DFT results

crystal  symmetry  system  theory  remark  result  expt.
Fe6ZnSi  P4/mmm  on the lattice of Fe6SnSi  DFT-r2SCAN  doubtful: it relaxed to a cell whose proportions differ from the given one's by over 8%  lowest Γ-point phonon frequency excluding acoustic modes (imaginary reported as negative) 133.7 cm^-1  -
Pt2CdGa  P4/mmm, tetragonal  -  DFT (LDA)  -  cell volume per atom 15.2 A^3/atom  -
Ga2Al2N3As  P3m1  -  DFT-r2SCAN  -  cell volume per atom 13.2 A^3/atom  -
IrCo3GeSi3  R3, rhombohedral  -  N12  -  E_f -0.75 eV per atom  -
Au5Ag  P-6m2  -  DFT-PBEsol  -  intrinsic resistivity at 300 K 3.1 μΩ-cm  -
Ga2Al4N5As  Cm, monoclinic  -  DFT-PBEsol  -  cell volume per atom 12.3 A^3/atom  -
As2OSeS  P1  -  rVV10  -  E_f -0.51 eV per atom  -
Ta3TiVN5  P3m1, trigonal  -  DFT-r2SCAN  -  intrinsic resistivity at 300 K 40.4 μΩ-cm  -
ordered Ba2Se0.5S2.5  Cm, monoclinic  -  DFT-PBEsol  without LO-TO splitting  ω_max(Γ) 399 cm^-1  -
Cs2SnCl5I  I4mm, tetragonal  -  PET-MAD-S 1.6+D3(BJ) (machine-learned potential)  -  incompressibility 14 GPa  -
CaZnP  C2/m, monoclinic  +3% uniaxial strain along [010], other dimensions held  DFT-HSE06  without LO-TO splitting  ω_max(Γ) 280 cm^-1  -
LaCuGa  Imm2, orthorhombic  -  r²SCAN+SOC  -  E_f -0.51 eV per atom  -
Sc3ZnC  Pm-3m, cubic  -  MS2  -  theoretical E_gap 0.00 eV  -
Ba2Sc2P2O  I4/mmm, tetragonal  -  DFT (LDA)  -  density of electronic states g(E) within roughly 0.2 eV on either side of the Fermi level 0.683 states/eV per atom  -
PrMn2Si2  I4/mmm, tetragonal  -  DFT-PBEsol  -  density of electronic states g(E) within roughly 0.4 eV on either side of the Fermi level 1.637 states/eV per atom; spin polarisation of the electronic states near the Fermi level 53.19 %; largest atomic spin magnetic moment 1.687 Bohr magnetons  -
BiNbO4  C2/c, monoclinic  +2% biaxial strain in the (001) plane, other dimensions held  MACE-MPA-0 (machine-learned potential)  -  lowest Γ-point phonon frequency excluding acoustic modes (imaginary reported as negative) 26.44 cm^-1  -
zinc-blende SiC  -  -  MACE-MPA-0 (machine-learned potential)  without LO-TO splitting  ω_max(Γ) 745 cm^-1  highest zone-centre phonon = 797.5 cm⁻¹ (3C (zinc blende), 292 K, FTIR reflectance)
Ca3Ga6BiSb2  C2/m, monoclinic  -  TM  -  theoretical E_gap 0.00 eV  -
EuFCl  P4/nmm, tetragonal  -  mBEEF  -  cell volume per atom 20.2 A^3/atom  -
Mo2RhCo  Pmmm  +2.4% uniaxial strain along [001]  SCAN+rVV10  -  density of electronic states g(E) within roughly 0.2 eV on either side of the Fermi level 0.565 states/eV per atom; ⟨vF⟩ 5.045 10⁵ m/s  -
full-Heusler Co2FeSi  -  +2.25% biaxial strain in the (001) plane  DFT (LDA)  -  lowest Γ-point phonon frequency excluding acoustic modes (imaginary reported as negative) 139.0 cm^-1  -
TaV2W2Mo  Amm2  on the lattice of TaNb2W2Mo  r²SCAN+SOC  -  density of electronic states g(E) within roughly 0.2 eV on either side of the Fermi level 1.018 states/eV per atom  -
MgAg4Zn2Ga  P4/mmm, tetragonal  -  DFT-PBEsol  -  cell volume per atom 15.9 A^3/atom  -
In8SnPb  C2/m, monoclinic  -  DFT-r2SCAN  -  density of electronic states g(E) within roughly 0.4 eV on either side of the Fermi level 0.442 states/eV per atom; highest zone-center phonon frequency of the computed cell 107.2 cm^-1; E_mix (ref. In4Sn and In4Pb, both C2/m) 0.119 meV atom⁻¹  -
Li2YBiTe4  P2/m  -  DFT-PBEsol  -  incompressibility 35 GPa  -
Ac4AsPH4Br2  C2/m, monoclinic  -  DFT-PBEsol  -  cell volume per atom 21.7 A^3/atom  -
Li6As2O6SeS  R3, rhombohedral  -  MACE-MPA-0 (machine-learned potential)  doubtful: it relaxed to a cell whose proportions differ from the given one's by over 8%  E_f -1.28 eV per atom  -
InAsO4  Cmcm  -  WC  -  incompressibility 66 GPa  -
NbRuSi  P-6m2, hexagonal  -  DFT-HSE06  -  theoretical E_gap 0.00 eV  NbRuSi (TiFeSi type, oI36, Ima2): band gap = 0 eV (a metal, no gap)
Cd2Be3S3Se2  Imm2, orthorhombic  -  DFT-r2SCAN  -  effective mass of electrons 0.23 m0  -
TiMoN2  P-6, hexagonal  -  DFT-r2SCAN  -  ρ_calc 6.835 g/cm³; average distance from each atom to its closest neighbor 2.014 Å; lattice parameter a 5.085 Å; c 5.594 Å; average distance from the Ti site to the atoms in its nearest-neighbour shell 2.079 Å  -
ordered AgIn0.5Ga0.5Te2  I-4, tetragonal  at 2 GPa  DFT-PBEsol  -  lowest Γ-point phonon frequency excluding acoustic modes (imaginary reported as negative) 23.73 cm^-1  -